rhodium platinum silicide RhPtSi [F-43m, cubic] by r²SCAN => modulus of rigidity 86 GPa, elastic modulus (E) 229 GPa
protactinium lead carbide Pa2PbC [R-3m, rhombohedral] by r²SCAN => modulus of rigidity 46 GPa, elastic modulus (E) 118 GPa
SbTeSe [C2/m, monoclinic] by r2SCAN+rVV10 => modulus of rigidity 13 GPa, elastic modulus (E) 34 GPa
CuAu2TaTe4 [P42/n] by r²SCAN => modulus of rigidity 6 GPa, elastic modulus (E) 17 GPa
ZnGeAs2 [Pbam, orthorhombic] by r2SCAN+rVV10 => modulus of rigidity 36 GPa, elastic modulus (E) 91 GPa
Zr8ON7 [Fm-3m, cubic] by r²SCAN => modulus of rigidity 143 GPa, elastic modulus (E) 360 GPa
CaMnNI [Pmmn] by r²SCAN => modulus of rigidity 21 GPa, elastic modulus (E) 51 GPa
sodium lanthanum rhodium oxide NaLaRh2O6 [Pmn21, orthorhombic] by r²SCAN => modulus of rigidity 68 GPa, elastic modulus (E) 181 GPa
TlSbAsO6 [P312, trigonal] by r2SCAN+rVV10 => modulus of rigidity 46 GPa, elastic modulus (E) 123 GPa
rubidium copper selenide Rb3Cu5Se5 [C2221, orthorhombic] by r2SCAN+rVV10 => modulus of rigidity 13 GPa, elastic modulus (E) 34 GPa
sodium bismuth sulfide NaBiS2 [R-3m, rhombohedral] by r²SCAN => modulus of rigidity 28 GPa, elastic modulus (E) 69 GPa
ordered Hf0.5Ti0.5O2 [P-1, triclinic] by r2SCAN+rVV10 => modulus of rigidity 73 GPa, elastic modulus (E) 193 GPa
mercury platinum sulfide HgPt3S4 [P21/c, monoclinic] by r2SCAN+rVV10 => modulus of rigidity 27 GPa, elastic modulus (E) 74 GPa
TiTaO4 [P-421m] by r2SCAN+U => modulus of rigidity 103 GPa, elastic modulus (E) 269 GPa
La2Zr2O5S2 [I4/mmm] by r²SCAN => modulus of rigidity 53 GPa, elastic modulus (E) 139 GPa
fluorite-type Al2Cu by r²SCAN => modulus of rigidity 62 GPa, elastic modulus (E) 156 GPa [experiment: Al2Cu (I4/mcm): shear modulus 41.4 GPa (4.2 K, ultrasonic pulse-echo); Al2Cu (body-centred tetragonal, I4/mcm): Young's modulus 105 GPa]